[r2SCAN meta-GGA] CaPt2B in P6222, (11-20) surface: workfunction = 3.85 eV
[HSE06 hybrid DFT] monoclinic Na2Pb3S4 in C2/c: calculated energy gap = 2.05 eV
[r2SCAN meta-GGA] orthorhombic LaCoC2 in Amm2: cell volume per atom = 13.6 Å³ per atom
[r2SCAN meta-GGA] anti-K2NiF4-type Ca4P2O: E_form = -1.91 eV atom⁻¹
[spin-polarised G₀W₀@HSE06 (with r²SCAN+U's spin-orbit coupling added)] NiAsO3 in R3, start: HSE06: QP band gap Eg (G0W0/HSE06, with SOC) = 4.01 eV, splitting between majority- and minority-spin CBMs (HSE06-based G0W0, SOC included) = 0.00 eV, HSE06+G0W0+SOC energy of the lowest empty d level relative to the conduction band minimum = 0.54 eV
[r2SCAN meta-GGA] Ruddlesden–Popper Sr3Zr2O7 in Cmc21: E_form = -3.48 eV atom⁻¹
[r²SCAN+rVV10] orthorhombic CsCu2I3 in Cmcm: cell volume per atom = 33.9 Å³ per atom; vs measured: volume 35.30 Å³/atom (diffraction)
[r2SCAN meta-GGA] monoclinic Zr2ON2 in C2/m: E_form = -2.35 eV atom⁻¹
[r2SCAN meta-GGA] (010)-oriented orthorhombic NaGdTi2O6 surface in Pmn21: surface energy γ = 1.05 J/m^2
[a photovoltaic cell's simulation (drift-diffusion, with HSE06's gap and AMSET on r²SCAN's bands)] zinc-blende GeSi in F-43m: light-to-electricity conversion efficiency under the lamp = 0 %, FF (lamp illumination) = 30 %, short-circuit photocurrent normalised to incident optical power from the lamp = 17 mA/W, open-circuit voltage under lamp illumination = 0.04 V
[r2SCAN meta-GGA] (100)-oriented tetragonal Au8Cd surface in I4/mmm: surface energy γ = 0.98 J/m^2
[r2SCAN meta-GGA] tetragonal MnGaGe in P4/nmm: E_form = -0.12 eV atom⁻¹
[r2SCAN meta-GGA] orthorhombic TaNb3Ni2 in Fmm2: shear modulus of elasticity = 72.5 GPa, Young's modulus E = 195 GPa
[r2SCAN meta-GGA] (101)-oriented Fe2AlB2 MAB phase surface: surface energy γ = 2.30 J/m^2
[HSE06 hybrid DFT] Cu4MnSe4 in C2/m: calculated energy gap = 0.00 eV
[r²SCAN+DMFT at 600 K with a fixed double counting, paramagnetic] tetragonal Ti3WC4 in I4/mmm: DMFT gap in the paramagnetic phase = 0.0 eV, ratio of the DMFT effective mass to the band mass = 1.05, linear specific-heat coefficient γ (DMFT, per f.u.) = 5.4 mJ/(mol K²), largest DMFT instantaneous on-site magnetic moment (z component) = 1.48 Bohr magnetons, largest long-lived local moment along one axis in paramagnetic DMFT = 0.00 Bohr magnetons
[r²SCAN+rVV10] LaAg2Bi2 in P4/nmm, (001) surface: surface energy γ = 0.49 J/m^2
[r2SCAN meta-GGA] orthorhombic LiHf2H6 in Immm: net magnetization = 0.00 Bohr magnetons per atom
[HSE06 hybrid DFT] orthorhombic CsCaI3 in Pnma: calculated energy gap = 4.68 eV
[the RPA on the volume (on r²SCAN's orbitals)] Pt7Cu in Fm-3m: volume in the random-phase approximation = 14.90 Å³ per atom; vs measured: volume 14.77 Å³/atom (diffraction)
[r²SCAN+rVV10] BaAs2P in C2: net magnetization = 0.00 Bohr magnetons per atom
[AFQMC on cohesion (against r²SCAN+rVV10)] monoclinic BaB2S4 in Cc: ΔE_coh (AFQMC − DFT) = -0.14 eV atom⁻¹
[a learned potential, on a structure that it relaxed and DFT didn't] CaZrN2 in R-3m, partner: Al(111): Wad on Al(111) (MLIP energies and geometry, not DFT-relaxed) = 1.28 J/m^2
[r²SCAN+rVV10] trigonal Sr2Bi2Te5 in P-3m1: shear modulus of elasticity = 20 GPa, Young's modulus E = 49 GPa
[PBEsol+DMFT at 600 K with a fixed double counting] C15 HfCo2 in Fd-3m: magnetic-ion character at the poorer band edge in DMFT, set to 0 if gapless or if a wide band determines the gap = 0.00 %
[r2SCAN meta-GGA] triclinic BaSi7P10 in P1: E_form = -0.37 eV atom⁻¹
[r²SCAN+D4] hexagonal GeSb4Te7 in P-3m1: net magnetization = 0.00 Bohr magnetons per atom
[r2SCAN meta-GGA] orthorhombic ScNiSn in Pnma: density = 6.84 g cm⁻³, E_compound − E_competing phases = -2 meV/atom, cohesive energy per atom = 4.63 eV atom⁻¹, total density of states (TDOS) at EF = 0.45 per eV per atom
[r²SCAN+rVV10] BaZn(CO3)2 in R-3, (10-14) surface: ionization potential = 6.21 eV
[r2SCAN meta-GGA] monoclinic AgAlSeS in Cc: bulk modulus K = 63 GPa
[r2SCAN meta-GGA] hexagonal Sc5Sb3S in P63/mcm: bulk modulus K = 85 GPa
[r2SCAN meta-GGA] triclinic BiZrO4 in P-1: density = 7.60 g cm⁻³, E_compound − E_competing phases = 44 meV/atom, cohesive energy per atom = 5.60 eV atom⁻¹